{"formula": "Rb₂PdS₂", "sg": "Immm", "case": "uniaxial strain ∥ [100]: +0.5%", "xc": "PET-MAD-S 1.6 (machine-learned potential)", "cell volume per atom [Å^3/atom]": 26}
{"formula": "3R-gallium monoselenide", "case": "uniaxial strain ∥ [112̄0]: +1.6%", "xc": "r2SCAN+D3(BJ)", "cell volume per atom [Å^3/atom]": 25, "experimental value": "unstrained GaSe (P63/mmc): volume 24.13 Å³/atom (diffraction)"}
{"formula": "GdFe₂Si₂", "sg": "I4/mmm", "xc": "DFT-r2SCAN", "remark": "doubtful", "cell volume per atom [Å^3/atom]": 15}
{"formula": "AsSCl", "sg": "P2₁/m", "xc": "vdW-DF3-opt2", "cell volume per atom [Å^3/atom]": 23}
{"formula": "RuIr", "sg": "Pmma", "xc": "DFT-r2SCAN", "cell volume per atom [Å^3/atom]": 14}
{"formula": "Ti₂Tl", "sg": "I4/mmm", "xc": "DFT-r2SCAN", "cell volume per atom [Å^3/atom]": 19}
{"formula": "CdInPS", "sg": "R3m", "xc": "SG4", "cell volume per atom [Å^3/atom]": 25}
{"formula": "BeLi₂Cl₄", "sg": "I4̄2m", "xc": "DFT-PBEsol", "cell volume per atom [Å^3/atom]": 21}